Simulation summary

| formula | symmetry | case | observed | functional | remark | result |
|---|---|---|---|---|---|---|
| GaAl2BAs4 | Cm | - | - | HSE06@PBE | - | calculated min. direct gap 1.234 eV |
| NaCl-type copper(I) chloride | - | - | CuCl (γ, cubic): band gap 3.4 eV (direct, at low temperature) | GW (G0W0@LDA) | - | calculated band-gap energy 1.64 eV |
| CoFe | Cmmm | uniaxially strained by +2.25% along [001], zero transverse strain | unstrained CoFe (CuZn type, Pm-3m): saturation moment per atom 2.35 μB (0 K, ordered state) | PBEsol | - | net magnetic moment μ 2.18 Bohr magnetons per atom |
| CaF2-type nickel disilicide | - | pressurized to 8 GPa | NiSi2 (Fm-3m) at ambient pressure: volume 13.17 Å³/atom (diffraction) | PBE | - | cell volume per atom 12.8 Å³ per atom |
| Zn2TaNb3Ge4Sb2 | I4mm | - | - | SevenNet-l3i5 (machine-learned potential) | - | softest optical mode frequency at q = 0 (negative if unstable) 40.20 1/cm |
| Mo3ReS6Se2 | P3m1 | - | - | r²SCAN+D3(BJ) | - | formation energy from the elements -0.81 eV/atom |
| Zn4SeS3 | P-43m | - | - | HSE06@PBE | - | calculated band-gap energy 3.03 eV |
| graphane (CH) | P-3m1 | shear strain of +1.5% between the [11-20] and [1-100] directions | - | non-SCC DFTB (tight binding) | - | calculated band-gap energy 10.73 eV |
| In4Sn | C2/m | -1.5% isotropic strain within the (001) plane | - | PBE | - | electronic density of states near the Fermi level (within about 0.2 eV) 0.456 states/eV per atom; average of the two in-plane principal stresses (tension taken as positive) -1.002 GPa |
| Zr2AlN | P63/mmc | - | - | PBE | - | electronic density of states near the Fermi level (within about 0.2 eV) 0.384 states/eV per atom |
| MoMn3Zn4 | P4/mmm | - | - | PET-OMat-S (machine-learned potential) | - | cell volume per atom 14.1 Å³ per atom |
| Ta3ReS8 | P-6m2 | pressurized to 1.5 GPa | - | PBE+D3(BJ) | - | a-axis lattice constant 3.267 Å; lattice parameter c 23.27 Å; volumetric mass density 7.612 g cm⁻³; mean nearest-neighbour distance 2.438 Å; average distance from the Ta site to its 6 nearest neighbors 2.455 Å |
| In2PAs | R3m | - | - | SevenNet-0+D3(BJ) (machine-learned potential) | without LO-TO splitting | highest Γ-point phonon frequency 302 1/cm |
| antimony telluride | R-3m | pressurized to 2 GPa | Sb2Te3 (Bi2Te3 type, R-3m) at ambient pressure: a = 4.26, c = 30.5 Å; Sb2Te3 (rhombohedral, R-3m) at ambient pressure: density 6.5 g/cm³ | PBE+D3(BJ) | - | a-axis lattice constant 4.221 Å; lattice parameter c 29.31 Å; volumetric mass density 6.898 g cm⁻³; mean nearest-neighbour distance 3.011 Å; minimum Sb–neighbor distance d_min 2.984 Å |
| Si2GeSn | Pmm2 | shear strain of +3% between the [100] and [001] directions | - | PET-MAD-S 1.6 (machine-learned potential) | - | softest optical mode frequency at q = 0 (negative if unstable) 89.85 1/cm |
| L12 TiPt3 | Pm-3m | - | - | PBE | - | formation energy from the elements -0.86 eV/atom |
| MgZn3O4 | P3m1 | -1% isotropic strain within the (0001) plane | Mg0.25Zn0.75O (alloy, wurtzite, P63mc): band gap 3.8 eV (film, 300 K, optical absorption) | PBEsol | - | calculated min. direct gap 1.097 eV |
| GeSn5N8 | F-43m | uniaxially strained by +3% along [001], zero transverse strain | - | SCAN | doubtful | directional harmonic mean hole mass ⟨1/m_h*⟩⁻¹ 0.768 m₀ |
| Ti2NbTaSi4 | Pmmm | - | - | PBE | - | electronic density of states near the Fermi level (within about 0.2 eV) 0.536 states/eV per atom |
| Mo | Im-3m | - | density 10.2 g/cm³ (bc cubic, 293 K), a = 3.14 Å (bcc, 298 K) | PBEsol | - | volumetric mass density 10.41 g cm⁻³; mean nearest-neighbour distance 2.709 Å; a-axis lattice constant 3.128 Å; average distance from the Mo site to its 8 nearest neighbors 2.709 Å |
| In2B4N3P3 | Amm2 | - | - | PET-OMAD-S+D3(BJ) (machine-learned potential) | - | softest optical mode frequency at q = 0 (negative if unstable) -389.2 1/cm |
| In3GaAl2N6 | Cm | - | - | r2SCAN | - | calculated band-gap energy 1.18 eV |
| MoSn2 | P6222 | constrained to the MoPb2 lattice | - | r2SCAN | - | compression modulus 67 GPa |
| ReSSe | P3m1 | - | - | PBE+D3(BJ) | - | electronic density of states near the Fermi level (within about 0.4 eV) 0.685 states/eV per atom; Voigt–Reuss–Hill shear modulus 35.01 GPa; E_VRH 84.91 GPa; C11 128.5 GPa; C12 1.98 GPa; C13 29.60 GPa |
| Ga2TeSe | - | 2D slab, biaxially strained in plane by -0.5% | - | PBE | doubtful | CBM depth below vacuum 4.27 eV |
| AgAsO2 | C2 | +1% strain applied along the [001] axis | - | PBEsol | - | energy difference ΔE with respect to the unstrained lattice 0.182 meV/atom; stress along the uniaxial loading direction (positive for tension) 0.494 GPa |
| CdMnCl4 | - | 2D slab, biaxially strained in plane by +2.4% | - | PBEsol | - | mean nearest-neighbour distance 2.555 Å; thickness excluding van der Waals radii 2.744 Å; shortest Mn–X distance (X in the first shell) 2.535 Å; largest Mn–ligand distance in the first coordination shell 2.549 Å |
| Pr3InN | Pm-3m | +1.6% biaxial strain in the (001) plane | unstrained Pr3InN (Pm-3m): volume 25.14 Å³/atom (diffraction) | PET-OMat-S (machine-learned potential) | - | cell volume per atom 26.9 Å³ per atom |
| Nb3MoRu4 | Pmmm | pressurized to 20 GPa | - | r2SCAN | - | calculated band-gap energy 0.00 eV |
| YScN2 | P4/mmm | - | - | LAK | - | cell volume per atom 13.5 Å³ per atom |
| LiHgSi12 | P6/mmm | - | - | PBE | - | cell volume per atom 30.2 Å³ per atom |
| NiAs-type chromium antimonide | P63/mmc | +2% strain applied along the [11-20] axis | unstrained CrSb (P63/mmc): volume 19.88 Å³/atom (diffraction) | PBE | - | cell volume per atom 20.8 Å³ per atom |